Simulation summary

## TlNiInF6 (P312)
PBEsol+SOC results
maximum local spin moment: 1.660 μ_B
largest single-atom μ_orb (magnitude): 0.163 μ_B

## U3O8 (Cmmm), +1.5% biaxial strain in the (010) plane
MS1 results
maximum local spin moment: 0.929 μ_B
ΔE vs. the undeformed cell: 5.964 meV atom⁻¹
average in-plane normal stress (+ tensile, − compressive): 4.808 GPa

## Sr2CuN2O8 (C2/m)
rSCAN results
maximum local spin moment: 0.606 μ_B

## AgMnS2 (P63/mmc)
HSE results
maximum local spin moment: 2.115 μ_B

## CePt2Zn3 (P6/mmm)
GGA-PBEsol results
maximum local spin moment: 0.466 μ_B

## Nb9Fe2Co2Si (I4/mcm)
GGA-PBE results
maximum local spin moment: 1.640 μ_B

## Gd3In5O12 (Ia-3d)
PBEsol+U results
maximum local spin moment: 6.852 μ_B

## Sr2NiSeO6 (I4/m)
LDA+U results
remark: not the ground state
maximum local spin moment: 1.778 μ_B

## Fe-langasite Sr3Fe3Si2NbO14, spins up-up-down
HSE results
remark: doubtful: differences from other cells or methods may come from unequal k-meshes, smearings or other settings
maximum local spin moment: 3.834 μ_B
experiment: Sr3Fe3Si2NbO14 (P321): ordered moment 3.87 μB (for Fe, 1.8 K, neutron powder diffraction)

## SrGdF5 (P4/mmm)
PBEsol+SOC results
maximum local spin moment: 6.751 μ_B
largest single-atom μ_orb (magnitude): 0.014 μ_B

## trirutile Ta2VO6, +1% biaxial strain in the (001) plane
r²SCAN results
remark: not the ground state
maximum local spin moment: 2.452 μ_B
median optical excitation energy: 4.155 eV
ΔE vs. the undeformed cell: 2.434 meV atom⁻¹
average in-plane normal stress (+ tensile, − compressive): 3.576 GPa

## Mg2Mn2S3Se (Cm)
M06-2X results
maximum local spin moment: 4.551 μ_B

## Cr2OTeI2 (Pmmn), at 1 GPa
HSE12 results
maximum local spin moment: 2.871 μ_B

## In2MnZnF6 (Fm-3m), -1% uniaxial strain along [110]
PBEsol+U results
maximum local spin moment: 4.236 μ_B
ΔE vs. the undeformed cell: 0.318 meV atom⁻¹
tension-positive uniaxial stress: -0.610 GPa

## SrCuF4 (I41/a)
optB88-vdW results
maximum local spin moment: 0.677 μ_B

## C6H14Cl4CoSb2 (P21/c)
r2SCAN+D3(BJ) results
maximum local spin moment: 2.541 μ_B

## Lu2TiNbO7 (Cmcm)
GGA-PBEsol results
maximum local spin moment: 0.912 μ_B

## FeTeMoO6 (P21212)
r2SCAN+rVV10 results
remark: not the ground state
maximum local spin moment: 3.542 μ_B

## CuS2O7 (P-1), at 9 GPa
GAM results
maximum local spin moment: 0.640 μ_B

## wolframite-type MnMoO4 (P2/c), -1.5% biaxial strain in the (001) plane
LC-ωPBE results
maximum local spin moment: 4.527 μ_B

## MnNiGe (P63/mmc), spins parallel
rVV10 results
maximum local spin moment: 2.683 μ_B

## C4H12Br4FeP (F-43m), at 2 GPa
DFT-LDA results
maximum local spin moment: 3.543 μ_B

## Li2MnZrSe4 (P2/m), spins alternating (100) planes
HSE results
maximum local spin moment: 4.487 μ_B

## USb2 (P4/nmm)
vdW-DF-cx+SOC results
remark: doubtful: the run may have ended in a false, metastable or unconverged electronic or spin state
maximum local spin moment: 1.308 μ_B
largest single-atom μ_orb (magnitude): 2.202 μ_B
experiment: ordered moment 1.9 μB (single crystal, for U, elastic neutron scattering)